Simulation summary

Ca2Lu2O5 in P4/mmm, No. 123; SOGGA (remark: doubtful: the cell is unstable against strain in DFT); elastic stiffness c11 148.7 GPa; elastic stiffness c12 157.8 GPa; elastic stiffness c13 71.44 GPa; elastic stiffness c33 142.2 GPa; elastic stiffness c44 21.03 GPa
C13H6Se12 in P-1, No. 2; TM; calculated band gap 0.40 eV
K2HgSe2 in C2/m; r2SCAN+D4; direction-averaged hole mass m_h (harmonic mean) 1.042 m_0
Ta3W2Mo in Cmmm, -0.5% biaxial strain in the (100) plane; r²SCAN; a-axis length 4.603 angstrom; unit-cell parameter b 13.60 angstrom; lattice parameter c 6.413 angstrom; density ρ 16.65 g/cm³; average distance from each atom to its closest neighbor 2.773 angstrom; shortest bond length from W to its first coordination sphere 2.775 angstrom
Zr2WTi2C5 in R-3m, No. 166, at a pressure of 4 GPa; HSE12s; calculated band gap 0.00 eV
Sc3Pd2Sn4 in P-6, No. 174; r²SCAN; density ρ 7.143 g/cm³; average distance from each atom to its closest neighbor 2.790 angstrom; a-axis length 7.307 angstrom; lattice parameter c 4.135 angstrom; average distance from the Sn site to its first coordination shell 2.893 angstrom
BaNa2HfSe4 in I-42m; PET-OMAD-S (machine-learned potential); atomic volume 29.4 Å3/atom
Ba2CdSeO6 in Fm-3m, on the lattice of Ba2MgSeO6; HSE; calculated min. direct gap 2.300 eV; median optical excitation energy 11.11 eV
Mn3Co5 in Pmm2, +4.5% biaxial strain in the (001) plane; r²SCAN; mean density of states in a window of roughly ±0.2 eV centred on E_F 0.857 states/eV per atom; spin polarization near E_F -17.96 %; largest single-site spin moment (m_max) 3.294 μB
Fe3Si4 in C2/m, No. 12, magnetic moments reversed on every other (010) plane; r²SCAN; atomic volume 13.0 Å3/atom
Nb5MnRh4 in P4/mmm, No. 123; GGA-PBEsol; mean density of states in a window of roughly ±0.2 eV centred on E_F 0.828 states/eV per atom
ZrTiSe2Te2 in P3m1, at 1.5 GPa; optB88-vdW; mean density of states in a window of roughly ±0.2 eV centred on E_F 0.322 states/eV per atom
Cd6Zn2Se5Te3 in P3m1, +0.75% shear strain between [0001] and [1-100]; PET-MAD-S 1.6 (machine-learned potential); energy relative to the unstrained structure 0.061 meV/atom; shear component of the stress tensor 0.093 GPa
CdZn2BiSb in P-3m1, No. 164, -0.5% isotropic strain within the (0001) plane; HSE; mean density of states in a window of roughly ±0.2 eV centred on E_F 0.230 states/eV per atom
Ru2CuNiAl4 in P4mm, No. 99; HSE (remark: without LO-TO splitting); highest optical phonon frequency at Γ 411 cm^-1
FeNO4 in C2; HSE; largest single-site spin moment (m_max) 4.147 μB
NaAc2RuSe6 in Fm-3m, No. 225; LDA (remark: not the ground state; doubtful); mean density of states in a window of roughly ±0.2 eV centred on E_F 1.144 states/eV per atom; spin polarization near E_F 9.26 %
NpTe in Fm-3m; HSE; atomic volume 30.3 Å3/atom
Hf2VS4Te2 in Cm; rev-vdW-DF2; atomic volume 24.2 Å3/atom
HfNb2Si2C5 in R3m; PET-OMAD-S (machine-learned potential); elastic stiffness c44 37.54 GPa; Poisson's ratio from the Hill-averaged bulk and shear moduli 0.343; polycrystalline longitudinal elastic wave velocity v_l 6.619 km/s; speed of sound (shear waves, polycrystal) 3.240 km/s; Debye temperature from elastic constants 462.1 K
CaIrSiSn in Cmc21, at 2 GPa; HSE; mean density of states in a window of roughly ±0.2 eV centred on E_F 0.257 states/eV per atom
LiGeBiSe3 in Cm, No. 8; r²SCAN; atomic volume 24.5 Å3/atom
Ge4SeTe3 in Pm, No. 6, at a pressure of 4 GPa; WC; calculated min. direct gap 0.247 eV
antimony trichloride in P-31m, No. 162; HSEsol; calculated band gap 3.19 eV
YGa2 in Cmcm, No. 63; r²SCAN; formation energy -0.46 eV/atom; vs measured: YGa2 (P6/mmm): formation enthalpy -204.3 kJ/mol, or -0.7058 eV/atom (powder, high-temperature direct synthesis calorimetry)
Cu2AuGaSe4 in I-42m, No. 121, -2% isotropic strain within the (100) plane; GGA-PBEsol; energy relative to the unstrained structure 1.520 meV/atom; average of the two in-plane principal stresses (tension taken as positive) -0.653 GPa
Ag3NO3Se in R3c, No. 161, uniaxial strain ε = +1% along [1-100]; GGA-PBEsol (remark: doubtful); direction-averaged hole mass m_h (harmonic mean) 1.366 m_0
BaCo4O7 in P6_3/m, No. 176; SevenNet-0 (machine-learned potential) (remark: not the ground state); K_0 79 GPa
C15Bi2O15W3 in P-1; HSE; calculated band gap 2.70 eV
Pt5Al6 in Immm; PET-OMat-S (machine-learned potential); formation energy -0.93 eV/atom
CdSc2S4 in R-3m, No. 166; r2SCAN+D3(BJ); electron band mass 0.87 m_0
alpha-cristobalite GeO2 in P41212, +1.2% shear strain between [100] and [001]; r²SCAN; electron band mass 0.44 m_0